Computed values

formula  space group  system  functional  remark  magnetic moment [μB per atom]  lab value
F4 Gd3 Se2  I4/mmm  at the lattice parameters of Gd3S2F4  DFT (r2SCAN)  doubtful: the run may have ended in a false, metastable or unconverged electronic or spin state  2.28  -
Ti2Ta2CoAl7  Imm2  -  SOGGA  -  0.05  -
Gd1 Nb1 O4  I41/a  +1.2% (001) biaxial strain  DFT (r2SCAN)  -  1.17  -
B19 TiAu martensite  -  under 10 GPa  DFT (PBEsol)  doubtful  0.23  -
Pt5Ni4Au  P4/mmm  -  DFT (LDA)  -  0.17  -
C12H20CoN2O12  C2/m  under 2 GPa  r²SCAN+rVV10  -  0.06  -
Ag1 Ca2 Co1 Cu1 O2 S2  I-4m2  -  OFR2  -  0.15  -
Au6 Li1 Mn1  C2/m  at the lattice parameters of MnAu6Zn  DFT (r2SCAN)  -  0.57  -
F10 Na4 Ti1 V1  C2/m  -  DFT (PBEsol)  -  0.19  -
Cr1 Te2  Pnnm  +1% biaxial strain parallel to (001), zero out-of-plane strain  OFR2  not the ground state  0.00  unstrained Cr1 Te2 (P-3m1): saturation moment per atom 0.5667 μB
Hg2 Mg1 Mn2 Te5  Cm  (010)-layered antiferromagnetic order  DFT (r2SCAN)  -  0.00  -
As1 Np1 S1  P4/nmm  -  PBEsol+SOC  -  1.02  -
Fe11 Ir4 Mn1  Pm-3m  -  r²SCAN+rVV10  -  2.44  -
As1 Te1 U1  I4/mmm  -  DFT (PBEsol)  -  0.66  saturation moment per atom 0.43 μB (magnetization)
O7 Ti2 V2  Fd-3m  at the lattice parameters of Al2Ti2O7  HSE12s  -  0.36  -
Co2 Mo1 Pt3  P-6m2  -  DFT (LDA)  -  0.70  -
Cr3 Cu2 S8 Sb1  R-3m  -  PBEsol+SOC  -  0.58  -
Fe1 Ni1 Pd1  P-6m2  -  HISS  -  1.46  -
Co3 Ga2 Mn1  P-3m1  +2.4% uniaxial deformation along [1-100]  BEEF-vdW  -  0.77  -
C12H36Cl12O6S6Tc3  P-1  -  r²SCAN0  -  0.12  -
S4 Se2 Sn2 V1  C2/m  at the lattice parameters of TaSn2S4Se2  r²SCAN+rVV10  -  0.12  -
Co5 Ge3  Cmmm  -  DFT (LDA)  -  0.00  -
Cr1 Sn2  P6222  -  TASK  -  1.39  -
Ga4 Mn2 Sc1  I4/mmm  -  AM05  -  0.58  -